Calculated properties

B4Ta3 [Immm]
functional: AM05
cell volume per atom: 10.2 Å^3/atom
observed: volume 10.30 Å³/atom (diffraction)

AsCsP2Zn4 [P4/mmm]
functional: GGA-PBEsol
cell volume per atom: 21.3 Å^3/atom

V7Ge [Pm-3]
functional: HISS
cell volume per atom: 13.0 Å^3/atom

GeSiW [I4mm]
functional: LDA
cell volume per atom: 13.9 Å^3/atom

TiNbMoSi6 [P2]
functional: MACE-MPA-0 (machine-learned potential)
cell volume per atom: 14.1 Å^3/atom

BeKSb [P63/mmc]
functional: GGA-PBEsol
cell volume per atom: 27.1 Å^3/atom

Al3In5Pd4 [P-43m]
functional: PET-OMAD-S (machine-learned potential)
cell volume per atom: 19.8 Å^3/atom

CZr5 [R-3m]
functional: GGA-PBEsol
cell volume per atom: 19.7 Å^3/atom

BaBi2O2Se3Sr [Cm]
functional: r²SCAN
cell volume per atom: 25.9 Å^3/atom

AgGaZr [Amm2]
functional: HSE12s
cell volume per atom: 18.4 Å^3/atom

MoPt3 [I4/mmm]
functional: r²SCAN
cell volume per atom: 15.2 Å^3/atom

CoGaNi2 [P4/mmm]
functional: HSEsol
cell volume per atom: 11.3 Å^3/atom

Cu4PdSb [F-43m], external pressure of 8 GPa
functional: r2SCAN+rVV10
cell volume per atom: 13.0 Å^3/atom

MoScV4 [F-43m]
functional: HSE
cell volume per atom: 14.9 Å^3/atom

Sc2ZnZr [P4/mmm]
functional: PET-MAD-S 1.6 (machine-learned potential)
cell volume per atom: 21.4 Å^3/atom

BiSe4Ta [I41/a]
functional: MACE-MPA-0 (machine-learned potential)
cell volume per atom: 28.7 Å^3/atom

Al5N6Sc [P3m1], (0001)-plane biaxial strain: +1.5%
functional: r²SCAN
cell volume per atom: 11.2 Å^3/atom

Au2Ga2ScY [C2/m]
functional: HSE
cell volume per atom: 19.7 Å^3/atom

Ca2O7Ta2 [C2/m]
functional: mBEEF
cell volume per atom: 16.3 Å^3/atom
observed: Ca2O7Ta2 (Fd-3m): volume 12.67 Å³/atom (diffraction)

CdTe2Zn [P-4m2]
functional: bond-order (force field)
cell volume per atom: 30.6 Å^3/atom

MoNb [Cmmm]
functional: PET-OMAD-S (machine-learned potential)
cell volume per atom: 16.3 Å^3/atom

Sn [C2/m]
functional: HSE
cell volume per atom: 36.6 Å^3/atom
observed: Sn (I41/amd): volume 27.06 Å³/atom (298 K, diffraction)

F2HNa3 [Immm], uniaxial strain ε = +1.6% along [001]
functional: SevenNet-0 (machine-learned potential)
cell volume per atom: 13.4 Å^3/atom

Al2Y [P63/mmc]
functional: vdW-DF-cx
cell volume per atom: 20.0 Å^3/atom

AlBaGa2Zn [I-4m2]
functional: PET-MAD-S 1.6 (machine-learned potential)
cell volume per atom: 22.2 Å^3/atom

B4InNP4 [R3m]
functional: GFN1-xTB (tight binding)
cell volume per atom: 12.9 Å^3/atom

Zn2SO [Pmc21]
functional: GGA-PBEsol
cell volume per atom: 15.1 Å^3/atom

Al2La4O [I4/mmm]
functional: GGA-PBEsol
cell volume per atom: 27.3 Å^3/atom

NiAl [P213]
functional: r²SCAN
cell volume per atom: 12.0 Å^3/atom
observed: NiAl (Pm-3m): volume 11.96 Å³/atom (diffraction)

AuIn5Y [P4/mmm]
functional: GGA-PBEsol
cell volume per atom: 23.8 Å^3/atom

Al2BaO4 [C2]
functional: SevenNet-0 (machine-learned potential)
cell volume per atom: 15.4 Å^3/atom
observed: Al2BaO4 (P6322): volume 14.88 Å³/atom (diffraction)

Sc4S [R-3m]
functional: r2SCAN+SOC
cell volume per atom: 22.8 Å^3/atom